Simulation summary

wolframite-type GaTaO<sub>4</sub> [P2/c], Se<sub>Ga</sub> defect, substitution level 1/4 by B3PW91 (remark: doubtful) → calculated maximum bandgap in the neighbourhood of the Fermi energy 2.051 eV; vs measured: undoped GaTaO4 (P2/c): band gap = 4.61 eV (powder, diffuse reflectance)
chalcopyrite ZnSiAs2 [I-42d], Ge substituting for Si, 1 in 8 by GW (G₀W₀@HSE06) → calculated maximum bandgap in the neighbourhood of the Fermi energy 1.481 eV, calculated energy of the lowest unoccupied state relative to the highest occupied state 1.481 eV; vs measured: undoped ZnSiAs2 (chalcopyrite, I-42d): band gap = 1.7 eV (298 K)
K<sub>2</sub>BeO<sub>2</sub> [P2<sub>1</sub>/c], N<sub>O</sub> defect (next to 1 Be), substitution level 1/16 by HLE16 → calculated maximum bandgap in the neighbourhood of the Fermi energy 2.208 eV, calculated energy of the lowest unoccupied state relative to the highest occupied state 1.788 eV
MgCN<sub>2</sub> [P6<sub>3</sub>/mmc] by PBEsol0 → calculated maximum bandgap in the neighbourhood of the Fermi energy 5.720 eV, calculated energy of the lowest unoccupied state relative to the highest occupied state 5.720 eV
CdI<sub>2</sub>, Hg<sub>Cd</sub> defect in a sheet, substitution level 1/16 by HISS → calculated maximum bandgap in the neighbourhood of the Fermi energy 3.210 eV, calculated energy of the lowest unoccupied state relative to the highest occupied state 3.210 eV
corundum-type In2O3 [R-3c], Au substituting for In, 1 in 12 by DFT-HSE06 → calculated maximum bandgap in the neighbourhood of the Fermi energy 1.544 eV, calculated energy of the lowest unoccupied state relative to the highest occupied state 1.544 eV, net μ<sub>spin</sub> per cell 2 Bohr magnetons, largest on-site spin moment 0.941 Bohr magnetons; vs measured: undoped In2O3 (corundum type, R-3c): band gap = 3.0 eV (approximate)
K2TeBr4I2 [I4/m], Bi substituting for Te, 1 in 4 by DFT-HSE06 → calculated maximum bandgap in the neighbourhood of the Fermi energy 2.168 eV, calculated energy of the lowest unoccupied state relative to the highest occupied state 0.123 eV, net μ<sub>spin</sub> per cell 1 Bohr magnetons, largest on-site spin moment 0.151 Bohr magnetons
MgCr2Te4 [I41/amd], Ti substituting for Cr, 1 in 8 by B3PW91 → calculated maximum bandgap in the neighbourhood of the Fermi energy 0.960 eV, calculated energy of the lowest unoccupied state relative to the highest occupied state 0.960 eV, net μ<sub>spin</sub> per cell 22 Bohr magnetons, largest on-site spin moment 3.252 Bohr magnetons
NaZnSO<sub>4</sub>F [C2/c], N<sub>O</sub> defect (site 2 of 2), substitution level 1/16 by DFT-HSE06 → calculated maximum bandgap in the neighbourhood of the Fermi energy 2.958 eV, calculated energy of the lowest unoccupied state relative to the highest occupied state 2.708 eV, net μ<sub>spin</sub> per cell 1 Bohr magnetons, largest on-site spin moment 0.539 Bohr magnetons
In<sub>5</sub>Al<sub>3</sub>As<sub>8</sub> [Pm], V<sub>In</sub> (q = 0) defect (site 2 of 5), 32-atom simulation cell by HISS (remark: doubtful: the moment doesn't fit the electron count, so bands are partly filled on this k-mesh) → calculated maximum bandgap in the neighbourhood of the Fermi energy 0.546 eV, calculated energy of the lowest unoccupied state relative to the highest occupied state 0.000 eV, net μ<sub>spin</sub> per cell 1.5 Bohr magnetons, largest on-site spin moment 0.420 Bohr magnetons
CdZn<sub>3</sub>Te<sub>4</sub> [R3m] by DFT (LDA) → calculated maximum bandgap in the neighbourhood of the Fermi energy 0.761 eV, calculated energy of the lowest unoccupied state relative to the highest occupied state 0.761 eV
CaSn<sub>2</sub>O<sub>3</sub> [Pnma] by GW (G₀W₀@r²SCAN) → calculated maximum bandgap in the neighbourhood of the Fermi energy 2.329 eV, calculated energy of the lowest unoccupied state relative to the highest occupied state 2.329 eV
CdS [Pmmn], As<sub>S</sub> defect (site 1 of 2), substitution level 1/12 by DFT-HSE06 → calculated maximum bandgap in the neighbourhood of the Fermi energy 1.371 eV, calculated energy of the lowest unoccupied state relative to the highest occupied state 0.000 eV; vs measured: undoped CdS (wurtzite, P63mc): band gap = 2.5 eV
CuSiO3 [Pmma], Al substituting for Si, 12.5% Al by DFT-HSE06 (remark: not the ground state) → calculated maximum bandgap in the neighbourhood of the Fermi energy 2.936 eV, calculated energy of the lowest unoccupied state relative to the highest occupied state 0.000 eV, net μ<sub>spin</sub> per cell 7 Bohr magnetons, largest on-site spin moment 0.765 Bohr magnetons; vs measured: undoped CuSiO3 (dehydrated dioptase, R-3): band gap = 3.52 eV (powder, 300 K, UV-VIS reflectance)
GaAl4AsSb4 [R3m], P substituting for Sb (site 3 of 4), 1 in 28 by DFT-HSE06 → calculated maximum bandgap in the neighbourhood of the Fermi energy 0.530 eV, calculated energy of the lowest unoccupied state relative to the highest occupied state 0.530 eV
Cs<sub>5</sub>Nb<sub>2</sub>S<sub>4</sub>Cl<sub>9</sub> [Immm], W<sub>Nb</sub> defect, substitution level 1/4 by MN15 (remark: doubtful) → calculated maximum bandgap in the neighbourhood of the Fermi energy 2.507 eV, calculated energy of the lowest unoccupied state relative to the highest occupied state 2.507 eV
InAl<sub>3</sub>Sb<sub>4</sub> [I-42m], As<sub>Sb</sub> defect, 25% As doping by DD-RSH-CAM+SOC → calculated maximum bandgap in the neighbourhood of the Fermi energy 1.248 eV, calculated energy of the lowest unoccupied state relative to the highest occupied state 1.248 eV
CaBiO<sub>3</sub> [R3], Sn<sub>Bi</sub> defect (site 1 of 2), substitution level 1/6 by r²SCAN+D3(BJ)-ATM → calculated maximum bandgap in the neighbourhood of the Fermi energy 1.628 eV, calculated energy of the lowest unoccupied state relative to the highest occupied state 0.418 eV
Cd<sub>2</sub>Hg<sub>2</sub>STe<sub>3</sub> [Pmm2], P<sub>Te</sub> defect (site 1 of 3), substitution level 1/12 by DFT-HSE06 (remark: doubtful: a missing or small moment may come from starting with too little spin, or none) → calculated maximum bandgap in the neighbourhood of the Fermi energy 0.557 eV, calculated energy of the lowest unoccupied state relative to the highest occupied state 0.000 eV
stannite-type Cu<sub>2</sub>ZnSiS<sub>4</sub> by HSE12 → calculated maximum bandgap in the neighbourhood of the Fermi energy 2.977 eV, calculated energy of the lowest unoccupied state relative to the highest occupied state 2.977 eV; vs measured: Cu2ZnSiS4 (orthorhombic, wurtzite-derived, Pmn21): band gap = 3.04 eV
Rb<sub>2</sub>CuAuCl<sub>6</sub> [I4/mmm], V<sub>Au</sub> (q = 0) defect, 40-atom simulation cell by DFT-HSE06 → calculated maximum bandgap in the neighbourhood of the Fermi energy 0.279 eV, net μ<sub>spin</sub> per cell 1 Bohr magnetons, largest on-site spin moment 0.593 Bohr magnetons
Ga2B3N5 [Cm], Sn substituting for Ga (site 1 of 2), 1 in 6 by r²SCAN+rVV10 → calculated maximum bandgap in the neighbourhood of the Fermi energy 2.493 eV, calculated energy of the lowest unoccupied state relative to the highest occupied state 0.000 eV
Ba<sub>2</sub>ZrSnO<sub>6</sub> [Fm-3m] by DFT-HSE06 → calculated maximum bandgap in the neighbourhood of the Fermi energy 5.931 eV, calculated energy of the lowest unoccupied state relative to the highest occupied state 5.931 eV; vs measured: BaZr0.5Sn0.5O3 (alloy, Pm-3m): band gap = 4.2 eV (UV-vis diffuse reflectance at room temperature)
Pb<sub>4</sub>SSe<sub>2</sub>Te [P-1] by DFT-HSE06 → calculated maximum bandgap in the neighbourhood of the Fermi energy 1.100 eV, calculated energy of the lowest unoccupied state relative to the highest occupied state 1.100 eV
Cu<sub>2</sub>O<sub>3</sub> [Fdd2], Cd<sub>Cu</sub> defect, substitution level 1/12 by DFT-HSE06 → calculated maximum bandgap in the neighbourhood of the Fermi energy 1.034 eV, calculated energy of the lowest unoccupied state relative to the highest occupied state 0.000 eV
HPb<sub>2</sub>PF<sub>10</sub> [P-1] by DFT-HSE06 → calculated maximum bandgap in the neighbourhood of the Fermi energy 6.973 eV, calculated energy of the lowest unoccupied state relative to the highest occupied state 6.973 eV
Ca<sub>2</sub>SnTe<sub>3</sub> [Immm], Bi<sub>Sn</sub> defect, 11.1% Bi doping by DFT-HSE06 → calculated maximum bandgap in the neighbourhood of the Fermi energy 1.211 eV, calculated energy of the lowest unoccupied state relative to the highest occupied state 0.000 eV
ZnMoF<sub>6</sub>, Nb<sub>Mo</sub> defect in a sheet, substitution level 1/4 by DFT-HSE06 → calculated maximum bandgap in the neighbourhood of the Fermi energy 2.147 eV, calculated energy of the lowest unoccupied state relative to the highest occupied state 0.103 eV, net μ<sub>spin</sub> per cell 7 Bohr magnetons, largest on-site spin moment 1.654 Bohr magnetons
In4GaAlN6 [R3], C substituting for N (next to 4 In), 1 in 12 by DFT-HSE06 (remark: doubtful: a hybrid seldom loses a moment, so this one has probably kept a false state from its start) → calculated maximum bandgap in the neighbourhood of the Fermi energy 0.967 eV, calculated energy of the lowest unoccupied state relative to the highest occupied state 0.000 eV, net μ<sub>spin</sub> per cell 0.000 Bohr magnetons, largest on-site spin moment 0.000 Bohr magnetons
Pb<sub>3</sub>Mn<sub>3</sub>P<sub>2</sub>TeO<sub>14</sub> [P321], Si<sub>P</sub> defect, substitution level 1/4 by DFT-HSE06 (remark: not the ground state) → calculated maximum bandgap in the neighbourhood of the Fermi energy 2.801 eV, calculated energy of the lowest unoccupied state relative to the highest occupied state 2.801 eV, net μ<sub>spin</sub> per cell 29 Bohr magnetons, largest on-site spin moment 4.307 Bohr magnetons
Sn2TiO4 [P42/mbc], Sc substituting for Ti, 1 in 4 by DFT-HSE06 → calculated maximum bandgap in the neighbourhood of the Fermi energy 1.742 eV, calculated energy of the lowest unoccupied state relative to the highest occupied state 0.000 eV; vs measured: Sn2TiO4 (P42/mbc): optical gap = 1.5 eV (roughly, the onset of the photovoltage, at an unstated temperature, by surface photovoltage spectroscopy, on a powder)
hexagonal perovskite Ba<sub>5</sub>Ta<sub>4</sub>O<sub>15</sub>, Au<sub>Ta</sub> defect (3-fold site), substitution level 1/4 by DFT-HSE06 → calculated maximum bandgap in the neighbourhood of the Fermi energy 3.004 eV, calculated energy of the lowest unoccupied state relative to the highest occupied state 3.004 eV; vs measured: Ba5Ta4O15 (P-3m1): band gap = 4.06 eV (undoped)